DFT results

| Crystal | Symmetry | Case | Method | Remark | Result | experiment |
|---|---|---|---|---|---|---|
| rhombohedral Bi₂RuAlO₆ | R3̄, rhombohedral | - | SevenNet-l3i5 (machine-learned potential) | - | VRH shear modulus G 50.73 GPa; Young's modulus E in the Hill approximation 133.0 GPa; Poisson's ratio (Hill) 0.311; longitudinal sound speed in the polycrystalline material 4.538 km s⁻¹; polycrystalline shear wave velocity 2.378 km s⁻¹; elastic-constant Debye temperature T_D 347.0 K | - |
| monoclinic Ti₄PtPd₃Si₈ | Pm, monoclinic | shear strain of +3.6% between the [010] and [001] directions | DFT-LDA | - | theoretical band-gap energy 0.0 eV | - |
| GeSb₂Se₂Te₂ | - | two-dimensional (2D) nanosheet | HSE | doubtful: the step to a band edge, which was taken from another method's bands, may not hold here | theoretical minimum vertical band gap 0.533 eV | - |
| GaAlN2 | Pm | +1.5% biaxial strain in the (100) plane | GGA-PBEsol | - | E_strain 6.762 meV per atom; half-trace of the in-plane stress tensor (compression negative) 7.996 GPa | - |
| monoclinic ordered Ga₀.₂₅Al₀.₇₅As | Cm, monoclinic | shear strain of +3% between the [001] and [010] directions | GFN1-xTB (tight binding) | - | E_strain 1.752 meV per atom; shear component of the stress tensor 0.840 GPa | - |
| tetragonal Sr₂AlNbO₆ | P4/mmm, tetragonal | same cell size and shape as Sr₂ScNbO₆ | HSE03 | - | theoretical minimum vertical band gap 2.338 eV | - |
| rhombohedral In₂ScAl₂N₅ | R3m, rhombohedral | - | DFT-LDA | - | harmonic mean of the directional hole effective masses 0.676 m_e | - |
| orthorhombic Pb₃HfTi₂Se₉ | Cmmm, orthorhombic | - | r²SCAN | - | average volume per atom 27 Å³ per atom | - |
| rhombohedral LiICl₂ | R3̄m, rhombohedral | - | DFT-LDA | without LO-TO splitting | ω_max(Γ) 445 cm⁻¹ | - |
| TiSnSe4 | Pmn21 | - | r²SCAN | - | near-Fermi-level density of states (DOS, window half-width ≈ 0.4 eV) 0.304 states/eV per atom | - |
| orthorhombic LaAlO₃ | Imma, orthorhombic | - | GGA-PBE | - | relative energy vs. the Pm3̄m polymorph -6.96 meV per atom | - |
| hexagonal ScVSe₂Te₂ | P6̄m2, hexagonal | - | PBE+D3(BJ) | - | near-Fermi-level density of states (DOS, window half-width ≈ 0.2 eV) 0.602 states/eV per atom; near-E_F spin polarization -3.21 %; maximum atom-resolved spin moment 1.020 μB | - |
| orthorhombic Au₃Zn₃As₂ | Pmm2, orthorhombic | - | GGA-PBEsol | - | near-Fermi-level density of states (DOS, window half-width ≈ 0.2 eV) 0.330 states/eV per atom | - |
| Mn9PtNi2 | P4/mmm | - | DFT-LDA | not the ground state; doubtful | net spin moment 0.2 μB/atom | - |
| WSeTe | - | sheet, +2% biaxial strain in its plane | GGA-PBEsol | - | lowest zone-centre optic mode frequency (negative when imaginary) 138.8 cm⁻¹ | - |
| Fe3Co4Pt | Cmmm | -1.2% uniaxial strain along [001] | AM05 | - | near-Fermi-level density of states (DOS, window half-width ≈ 0.2 eV) 0.690 states/eV per atom; near-E_F spin polarization -46.77 %; maximum atom-resolved spin moment 2.728 μB | - |
| CaMn3Ni4O12 | Im-3 | - | PBE+U | - | E_f -1.6 eV atom⁻¹ | - |
| As | - | two-dimensional (2D) nanosheet, in-plane uniaxial ε = +3%, ⊥ shortest lattice translation | revTPSS | - | IP 4.6 eV | - |
| BaMg4 | I4/mmm | on the lattice of BaAl4 | GGA-PBEsol | - | theoretical band-gap energy 0.0 eV | - |
| LaSc2BiO6 | R32 | - | GGA-PBE | - | electron band mass 0.51 m_e | - |
| orthorhombic Ru₁₁Mo | Pmm2, orthorhombic | - | LAK | - | near-Fermi-level density of states (DOS, window half-width ≈ 0.4 eV) 0.812 states/eV per atom | - |
| trigonal ordered Sn₀.₃₇₅Si₀.₆₂₅ | P3m1, trigonal | - | PET-OMat-S (machine-learned potential) | - | E_f 0.2 eV atom⁻¹ | - |
| tetragonal Ca₂BiTaO₆ | I4/m, tetragonal | - | GGA-PBE | - | harmonic mean of the directional hole effective masses 0.521 m_e | - |
| tetragonal CoNiSi₄ | P4/mmm, tetragonal | pressure: 6 GPa | DFT-LDA | - | near-Fermi-level density of states (DOS, window half-width ≈ 0.2 eV) 0.172 states/eV per atom | - |
| orthorhombic In₃Sb | Pmm2, orthorhombic | - | GGA-PBE | - | near-Fermi-level density of states (DOS, window half-width ≈ 0.2 eV) 0.445 states/eV per atom; Fermi-surface average of v_F 7.220 10⁵ m/s | - |
| orthorhombic Ba₂TiSnO₆ | Amm2, orthorhombic | - | PBE0 | - | theoretical minimum vertical band gap 4.895 eV | - |
| Cu3In2AlO6 | C2/m | - | GGA-PBEsol | doubtful | harmonic mean of the directional hole effective masses 3.590 m_e | - |
| CdO | - | two-dimensional (2D) nanosheet, +2.4% in-plane biaxial strain | DFT-LDA | doubtful | E_strain 26.48 meV per atom; avg. in-plane σ_2D (tension > 0) 3.504 N/m | - |
| rhombohedral Sr₂BN₂Br | R3̄m, rhombohedral | -2% biaxial strain parallel to (0001) | GGA-PBEsol | doubtful | harmonic mean of the directional hole effective masses 3.067 m_e | - |
| wurtzite AlN | P63mc | -0.8% biaxial strain in the (0001) plane | HSE | - | theoretical minimum vertical band gap 5.926 eV | unstrained AlN (hexagonal, P63mc): band gap 6.28 eV (0 K) |
| 1T-PtSe2 | P-3m1 | - | rev-vdW-DF2 | - | average volume per atom 21 Å³ per atom | volume 20.18 Å³/atom (diffraction) |
| CuAu-ordered Al₀.₅Ga₀.₅As | P4̄m2, tetragonal | - | GGA-PBE | - | average volume per atom 24 Å³ per atom | - |